- LuAu3Al7 (R-3c): r2SCAN atomic volume 17.6 Å³ per atom; vs experimental value: volume = 17.52 Å³/atom (diffraction)
- manganese bromide (MnBr2) (C2/m), under 1.5 GPa: rev-vdW-DF2 atomic volume 24.7 Å³ per atom
- AgCu (P4/mmm): MS2 atomic volume 14.0 Å³ per atom
- Pb3ZrNb2O9 (Cmmm): r2SCAN atomic volume 13.7 Å³ per atom
- Mg2SSe (P-4m2), +1% uniaxial strain along [110]: WC atomic volume 24.3 Å³ per atom
- Sr2NbTiO6 (P4/mmm): r2SCAN atomic volume 12.6 Å³ per atom
- Ga6AlAs6Sb (Cm): LDA atomic volume 23.3 Å³ per atom
- AsTaO4 (Cmmm): MACE-MPA-0 (machine-learned potential) atomic volume 12.5 Å³ per atom
- CsCl-type LaCd (Pm-3m): PBEsol atomic volume 28.8 Å³ per atom; vs experimental value: volume = 29.89 Å³/atom (diffraction)
- rutile WO2 (P42/mnm), +1.6% biaxial strain in the (001) plane: PET-MAD-S 1.6 (machine-learned potential) atomic volume 11.3 Å³ per atom; vs experimental value: unstrained WO2 (P21/c): volume = 11.09 Å³/atom (diffraction)
- WCrO4 (Cmmm): PBE (remark: doubtful: the cell's symmetry or starting geometry may have kept it from a lower structure) atomic volume 10.7 Å³ per atom
- LiNiO6Br (P312): SevenNet-l3i5 (machine-learned potential) atomic volume 10.8 Å³ per atom
- rock-salt yttrium monosulfide: PET-OMAD-S (machine-learned potential) atomic volume 20.3 Å³ per atom; vs experimental value: volume = 20.65 Å³/atom (diffraction)
- La3Mn4Pb4 (I-42m): PBE atomic volume 25.1 Å³ per atom
- FeNiSi2 (P21): SevenNet-0 (machine-learned potential) atomic volume 11.2 Å³ per atom
- T2-V5B2Si: PET-OMat-S (machine-learned potential) atomic volume 11.2 Å³ per atom; vs experimental value: volume = 11.38 Å³/atom (diffraction)
- Te2MoO9 (Cmmm): PBE atomic volume 15.0 Å³ per atom
- Sr2PdO3 (Immm), under biaxial strain of +0.75% in the (100) plane: PBE atomic volume 15.7 Å³ per atom; vs experimental value: unstrained Sr2PdO3 (Immm): volume = 15.10 Å³/atom (diffraction)
- wurtzite aluminum nitride, under uniaxial strain of -0.8% in the [0001] direction: r2SCAN atomic volume 10.3 Å³ per atom; vs experimental value: unstrained AlN (P63mc): volume = 10.43 Å³/atom (diffraction)
- cubic perovskite barium plumbate: r2SCAN atomic volume 16.0 Å³ per atom; vs experimental value: BaPbO3 (C2/m): volume = 15.47 Å³/atom (diffraction)
- calcite-type magnesium carbonate: PBEsol atomic volume 9.3 Å³ per atom; vs experimental value: volume = 9.32 Å³/atom (diffraction)
- LaIn2N3 (P-3m1): PBEsol atomic volume 14.2 Å³ per atom
- ScAlSi2O7 (C2), +0.75% biaxial strain in the (100) plane: PBE atomic volume 10.8 Å³ per atom
- ordered Hf0.4Ti0.6N (I4/mmm), under uniaxial strain of +0.75% in the [100] direction: PBEsol atomic volume 10.3 Å³ per atom